Calculated properties

MgB2TiO6 [R-3], Ag substituting for Mg, 1 in 4 by AM05 -> net μ_spin per cell 1 Bohr magnetons, maximum spin magnetic moment on a single atom 0.428 Bohr magnetons
Ru₃LaGe₂ [P6/mmm] by GGA-PBEsol -> calculated band gap Eg 0.0 eV
BiSbSeS₂ [R3m] by LDA (remark: doubtful: it includes the strain energy of another functional's geometry) -> energy of mixing ΔE_mix (reference states: BiSbS₃ and BiSbSe₃, both in space group R3m) -11.43 meV/atom
CdCaO₂ [P4/mmm], point defect Ga_Cd, under +3.6% of biaxial strain in the (001) plane, 1 in 8 by GGA-PBE -> calculated electronic gap between occupied and empty levels 0.000 eV
GaScY₂N₄ [R-3m], point defect Ca_Y, 25% Ca by GGA-PBEsol (remark: doubtful) -> net μ_spin per cell 0.288 Bohr magnetons, maximum spin magnetic moment on a single atom 0.088 Bohr magnetons
InTe (indium monotelluride) [C2/m], (010)-oriented surface, 4.4 Å film by GGA-PBEsol -> calculated band gap Eg 0.8 eV; vs experiment: bulk InTe (tetragonal TlSe-type, I4/mcm): band gap = 0.4 eV (77 K, scanning tunnelling spectroscopy)
petříčekite (copper diselenide), point defect In_Cu, 1 in 8 by PET-MAD-S 1.6 (machine-learned potential) -> energy of substitution -0.7 eV
NbHf₃S₈, 2D form by PET-MAD-S 1.6 (machine-learned potential) -> highest zone-center phonon frequency of the computed cell 367.4 cm-1
GaAl3P3As [R3m], (11-20) surface, 7.8 Å film by LDA -> calculated minimum direct band gap 1.458 eV
Rb2PtI6 [Fm-3m], neutral I vacancy, 36-atom cell by GGA-PBEsol (remark: doubtful) -> net μ_spin per cell 0.387 Bohr magnetons, maximum spin magnetic moment on a single atom 0.128 Bohr magnetons
Ga2TeSe [P3m1] by HSE06@PBE -> calculated band gap Eg 0.9 eV; vs experiment: GaTe0.5Se0.5 (alloy, monoclinic, C2/m): band gap = 1.8 eV (nanostructure, photoluminescence)
stishovite (silicon dioxide), (001)-oriented surface, 4.0 Å film by PBEsol+D3 -> calculated minimum direct band gap 2.220 eV; vs experiment: bulk SiO2 (P42/mnm): optical gap = 8.75 eV (single crystal, 290 K, optical absorption threshold)
MnV₂ [P-3m1], (0001)-oriented surface, 5.2 Å film by LDA (remark: doubtful) -> mean density of states in a window of roughly ±0.2 eV centred on EF 1.305 states/eV per atom
ScSbSeTe2, sheet by GGA-PBE -> calculated band gap Eg 0.8 eV
Cu2Al3, (010) film, about 9 Å thick ({331} on the underlying cubic axes), with Sn for the outermost Al by r²SCAN -> mean density of states in a window of roughly ±0.2 eV centred on EF 0.374 states/eV per atom
NbTaO₅ [P2₁/m], point defect F_O (next to 1 Nb and 1 Ta), 1 in 20 by GGA-PBE -> a-axis lattice constant 3.880 Å, b-axis lattice constant 3.881 Å, unit cell dimension c 13.24 Å, average distance from the dopant site to its 2 nearest neighbors 2.103 Å, relative change in volume per atom 0.151 %
VMoN2 [P-6m2], Sb substituting for Mo, 1 in 8 by optB88-vdW (remark: doubtful: it includes the strain energy of another functional's geometry) -> energy of substitution 5.6 eV
stolzite (PWO) by PET-OMAD-S (machine-learned potential) -> atomic volume 15 Å³ per atom; vs experiment: volume = 15.28 Å³/atom (diffraction)
AlGa₃P₂As₂ [Cm], (010)-oriented surface, 7.9 Å film by GGA-PBE -> IP 5.3 eV
SnPb₂Cs₄GeI₁₂ [Pm] by GGA-PBE -> harmonic average of the effective mass of holes over crystal directions 1.569 m0, energy of mixing ΔE_mix (reference states: Cs₂PbSnI₆ and Cs₂PbGeI₆, both in space group Pmc21) 0.525 meV/atom
SnGeO₄ [Pnc2] by GW (G0W0 from PBE) -> calculated band gap Eg 2.8 eV
CsAlBr4 [Pnma] by PBE+D4 -> calculated widest band gap in the vicinity of the Fermi level 4.215 eV, calculated electronic gap between occupied and empty levels 4.215 eV
BaCa5 [C2/m], (010) surface, 12.0 Å film by GGA-PBE -> average nearest-neighbour interatomic distance 3.939 Å, height difference between the highest and lowest nuclei in the film 9.987 Å, closest atom–atom distance 3.912 Å
Bi₃Se₄, point defect S_Se (3-fold site) in a sheet, 1 in 16 by LDA (remark: doubtful) -> electron work function 4.7 eV
CSi7 [Pmm2], Al substituting for C, 1 in 4 by r2SCAN+SOC (remark: doubtful) -> energy of substitution -0.2 eV
CdMnTe2 [Pmn21], (100) surface, 4.6 Å film by GGA-PBE (remark: not the ground state) -> electron affinity 4.0 eV
SnGeSTe [R3m], (11-20) surface, 6.2 Å film by HSE06@PBE -> electron affinity 3.9 eV
TaNb2C3 [Immm], Bi substituting for Ta, under +2% of biaxial strain in the (001) plane ({110} on the underlying cubic axes), 1 in 5 by LDA -> mean density of states in a window of roughly ±0.4 eV centred on EF 0.304 states/eV per atom
NiPtCoFe₃ [P3m1], (11-20)-oriented surface, 6.0 Å film by LDA -> mean density of states in a window of roughly ±0.2 eV centred on EF 1.012 states/eV per atom, spin polarization around the Fermi energy -53.00 %, maximum spin magnetic moment on a single atom 2.710 Bohr magnetons
Mn2PAsS6, sheet by GGA-PBE (remark: doubtful) -> electron affinity 4.6 eV
TiO₂ (titania) [P3₁21], (10-11)-oriented surface, 3.9 Å film by GGA-PBE -> electron affinity 4.8 eV; vs experiment: TiO2 (phase not stated): electron affinity = 4.1 eV
In₅P₄Sb [I-4], neutral point defect Vac_In (next to 4 P), 30-atom cell, from the pure elements by PBE+D3(BJ) (remark: doubtful: it includes the strain energy of another functional's geometry) -> formation energy E_f 4.0 eV